| Formula | Space group | Case | expt. | Theory | Remark | Result |
|---|---|---|---|---|---|---|
| orthorhombic RhTi3 | Cmcm, no. 63 | - | - | DFT-HSE06 | - | electronic DOS in a window of about ±0.4 eV centered on the Fermi energy 0.525 states/eV per atom |
| monoclinic Al3CuAg4 (110) surface | P2/m, no. 10 | 4.9 Å thin film | - | DFT-PBEsol | - | electronic DOS in a window of about ±0.2 eV centered on the Fermi energy 0.337 states/eV per atom |
| tetragonal AlGa6YN8 | P-42m, no. 111 | neutral vacancy on the nitrogen sublattice (V_N) (next to 3 Ga and 1 Y), 32-atom simulation cell | - | DFT-HSE06 | doubtful | total magnetic moment per cell 0.000 Bohr magnetons; largest single-site spin moment (m_max) 0.000 Bohr magnetons |
| tetragonal Ni4Co4Ti | I4/mmm, no. 139 | - | - | DFT-r2SCAN | doubtful | computed band-gap energy 0.00 eV |
| cubic thallium hexachloroplatinate (Tl2PtCl6) | Fm-3m, no. 225 | (111) facet, 11.2 Å thin film | - | DFT-PBEsol | - | electron affinity χ 5.07 eV |
| tetragonal Al4Ni3Ru | P4/mmm, no. 123 | copper at the nickel position (Cu_Ni) (next to 8 Al and 6 Ni), substituted fraction x = 1/12 | - | BEEF-vdW | doubtful: it includes the strain energy of another functional's geometry | energy of substitution 0.82 eV |
| monoclinic SnMn4O8 | C2/m, no. 12 | phosphorus at the oxygen position (P_O) (site 2 of 3), substituted fraction x = 1/16 | - | DFT-PBEsol | not the ground state; doubtful: the moment doesn't fit the electron count, so bands are partly filled on this k-mesh | total magnetic moment per cell 32.5 Bohr magnetons; largest single-site spin moment (m_max) 4.171 Bohr magnetons |
| FrIBrCl | R3m | neutral Cl interstitial, 32-atom cell | - | DFT-HSE06 | - | computed maximum gap around the Fermi energy 1.553 eV; computed gap between the highest occupied and lowest unoccupied levels 1.553 eV; total magnetic moment per cell 1 Bohr magnetons; largest single-site spin moment (m_max) 0.427 Bohr magnetons |
| tetragonal AlGa2Sc2 | P4/mbm, no. 127 | neutral antisite aluminum on the scandium sublattice (Al_Sc), 30-atom simulation cell | - | r2SCAN+SOC | - | electronic DOS in a window of about ±0.4 eV centered on the Fermi energy 0.439 states/eV per atom |
| InSe2 | - | neutral Se-on-In antisite in a sheet, 24-atom cell | - | DFT-PBEsol | doubtful | workfunction 5.76 eV |
| V4MnMo3 | Im-3m | - | - | DFT-PBEsol | - | average volume per atom 13.4 A^3/atom |
| tetragonal GaRuZrSc (110) surface | P4mm, no. 99 | 11.5 Å thin film | - | vdW-DF-cx | - | electronic DOS in a window of about ±0.2 eV centered on the Fermi energy 0.666 states/eV per atom |
| TaTi3V4Si4 | I4mm | - | - | DFT-r2SCAN | - | electronic DOS in a window of about ±0.4 eV centered on the Fermi energy 0.477 states/eV per atom |
| trigonal IrNb3Ru6Cu6 | P3m1, no. 156 | - | - | DFT-r2SCAN | - | average volume per atom 13.8 A^3/atom |
| trigonal CrMo7N8 | P3m1, no. 156 | bismuth at the molybdenum position (Bi_Mo) (site 3 of 3), substituted fraction x = 1/14 | - | DFT (LDA) | doubtful: it includes the strain energy of another functional's geometry | energy of substitution 7.39 eV |
| ZnAgPdBa | - | (11-20) surface slab, thickness ≈ 9 Å, Mg substituted for the outermost Ag | - | DFT-PBEsol | doubtful | electronic DOS in a window of about ±0.2 eV centered on the Fermi energy 0.504 states/eV per atom |
| monoclinic Ni6CoHf2 (001) surface | C2/m, no. 12 | 17.8 Å thin film | - | r2SCAN+rVV10 | - | workfunction 4.97 eV |
| Zr3Ti3GeSi2 | P-62m | - | - | DFT-r2SCAN | - | formation energy -0.83 eV atom⁻¹ |
| orthorhombic AlGa2Ru3 (100) surface | Cmmm, no. 65 | 4.2 Å thin film | - | DFT-r2SCAN | - | workfunction 4.65 eV |
| orthorhombic Cd2Zn2Fr4Sb3As | Imm2, no. 44 | - | - | DFT-PBEsol | - | alloy formation enthalpy from the P-6m2 parent compounds Fr2ZnCdAs2 and Fr2ZnCdSb2 20.16 meV/atom |
| monoclinic Hf3S2SeTe3 | Cm, no. 8 | bismuth at the hafnium position (Bi_Hf) (next to 2 S, 1 Se and 3 Te), substituted fraction x = 1/9 | - | rVV10 | - | energy of substitution 2.88 eV |
| CdO | Fm-3m | - | volume 12.94 Å³/atom (diffraction) | rev-vdW-DF2 | - | average volume per atom 13.3 A^3/atom |
| rhombohedral CuPd6Ba2P (10-10) surface | R-3m, no. 166 | 7.8 Å thin film | - | DFT-PBEsol | - | computed band-gap energy 0.00 eV |
| hexagonal Hf4GePN2 | P-6m2, no. 187 | neutral interstitial helium atom (He_i), 32-atom supercell, referenced to the pure elements | - | MACE-MPA-0 (machine-learned potential) | - | formation energy E_f 0.46 eV |
| rhombohedral Zn6AgAu8 | R-3, no. 148 | - | - | PET-OMat-S (machine-learned potential) | - | bulk modulus B 88 GPa |
| tetragonal Mo5WNb4 | P4/mmm, no. 123 | - | - | r2SCAN+SOC | - | electronic DOS in a window of about ±0.2 eV centered on the Fermi energy 0.569 states/eV per atom |
| orthorhombic BiSc5Te4 | Immm, no. 71 | - | - | DFT-HSE06 | - | electronic DOS in a window of about ±0.2 eV centered on the Fermi energy 0.539 states/eV per atom |
| trigonal InGeS3 | P-31m, no. 162 | ultrathin sheet, 2-layer slab | - | DFT (LDA) | - | electron affinity χ 4.94 eV |
| BiTaTi2 | - | (110) surface slab, thickness: approx. 12 Å | - | DFT-r2SCAN | - | workfunction 4.18 eV |
| triclinic Sc6As2P3S | P-1, no. 2 | zirconium at the scandium position (Zr_Sc) (next to 1 As, 3 P and 2 S), substituted fraction x = 1/18 | - | DFT-HSE06 | doubtful: it includes the strain energy of another functional's geometry | energy of substitution 0.76 eV |
| Au5Pd4 | - | (001) surface slab, parent-cubic {100} orientation, thickness of about 12 Å, with replacement of the outermost gold by copper | - | HSE12 | - | workfunction 4.81 eV |
| Co3Ni | I4/mmm | (100) surface, 7.0 Å film | - | DFT-HSE06 | doubtful | workfunction 4.41 eV |